Computed values

Task: estimate the HSE06 result for Cs2Bi2GeTe5 (space group R3m).
Answer: calculated band gap 1.3 eV

Task: estimate the an optimally tuned hybrid with spin-orbit coupling result for tetragonal Ra₂SnO₄ (space group #139).
Answer: calculated band gap 4.5 eV

Q: What does PBEsol give for orthorhombic LaPdCd₂ (space group #63)?
A: The ratio of the highest to the lowest resistivity by direction is 2.69, the phonon-limited resistivity at 300 K along the best direction is 18.85 μΩ cm, the resistivity at 300 K of a square wire 8 nm wide is 30.7 μΩ cm, the Drude lifetime of the electrons at 300 K is 13.9 fs, the plasma energy in PBEsol is 3.49 eV and the phonon-limited resistivity at 77 K by Ziman's formula is 5.98 μΩ cm.

Q: What does r2SCAN give for cubic ZrSeS (space group #216)?
A: The density is 4.42 g/cm³ and the cohesive energy is 5.40 eV/atom.

Q: What does r2SCAN give for orthorhombic V₂MoO₈ (space group #59)?
A: The formation energy is -2.3 eV/atom.

Task: estimate the r2SCAN result for Li2MgPb (space group F-43m).
Answer: volume 20 Å³/atom
In the lab, Li2MgPb (Fm-3m) shows a volume of 19.49 Å³/atom (diffraction).

Q: What does r2SCAN+rVV10 give for hexagonal CuSCN (copper(I) thiocyanate) (space group #186)?
A: The density is 3.04 g/cm³, the energy above competing phases is 302 meV/atom and the cohesive energy is 4.78 eV/atom.
As measured, CuSCN (phase not stated) has a density of 2.85 g/cm³ (described as amorphous powder).

Task: estimate the PBEsol result for tetragonal Li₂Zn₃SiSb₄ (space group #121).
Answer: net magnetic moment 0.0 μB/atom

Q: What does r2SCAN with the coupling to phonons give for cubic ScTiTc₂ (space group #225)?
A: The Sommerfeld coefficient γ in r2SCAN is 14.61 mJ/(mol K²).

Q: What does HSE06 give for tetragonal Li₂Hg₂Te₃ (space group #119)?
A: The calculated band gap is 0.9 eV.

Task: estimate the r2SCAN+rVV10 result for monoclinic LiAgZnS₂ (space group #10).
Answer: volume 17 Å³/atom

Task: estimate the r2SCAN result for orthorhombic Li₂Ca₂(CO₃)₃ (space group #38).
Answer: calculated least direct gap 5.62 eV

Q: What does PBEsol give for AuNbS2 (space group P63/mmc)?
A: The formation energy is -0.9 eV/atom.

Task: estimate the r2SCAN result for rhombohedral NaLiAs₂Te₄ (space group #166).
Answer: electronic permittivity 18.32

Q: What does HSE06 give for tetragonal Rb₂GeBr₂Cl₂ (space group #139)?
A: The calculated band gap is 1.6 eV.

Q: What does r2SCAN give for PbBe2(PO4)2 (space group P21/c)?
A: The electronic permittivity is 3.03.

Q: What does r2SCAN+rVV10 give for ReAlSi (space group Ibam)?
A: The density-of-states mass of the electrons is 1.35 mₑ, the electron mass in the lightest direction is 0.33 mₑ, the electron mass in the heaviest direction is 0.86 mₑ, the electrons' distance to the next band at their edge is 1.48 eV, the density-of-states mass of the holes is 0.66 mₑ and the hole mass in the lightest direction is 0.20 mₑ.

Task: estimate the r2SCAN result for trigonal TlAlMo₂O₈ (thallium aluminum molybdate) (space group #164).
Answer: electronic permittivity by r2SCAN 3.33

Q: What does r2SCAN give for tetragonal K₅BiMoO₄ (space group #111)?
A: The volume is 30 Å³/atom.

Task: estimate the HSE06 result for Sr2Pb2Al2O7 (space group P-3m1).
Answer: net magnetic moment 0.0 μB/atom

Task: estimate the HSE06 result for Na2TiSe2S (space group Imm2).
Answer: calculated least direct gap 2.29 eV

Q: What does rev-vdW-DF2 give for Sc2NCl2 (space group P-3m1)?
A: The volume is 17 Å³/atom.

Task: estimate the r2SCAN result for orthorhombic SeOCl₂ (space group #31).
Answer: density 2.59 g/cm³ and cohesive energy 2.53 eV/atom

Task: estimate the r2SCAN result for Ti4AlGeC2 (space group P-6m2).
Answer: net magnetic moment 0.0 μB/atom